First-principles data

Formula & Space group & Method & Volume [Å³/atom] & measured \\
\hline
Ag5Ti & P4/mmm & DFT-PBEsol & 16.6 & - \\
Gd2S3-type Y2O3 & Pnma & SevenNet-0+D3(BJ) (machine-learned potential) & 12.8 & Y2O3 (Ia-3): volume 14.89 Å³/atom (diffraction) \\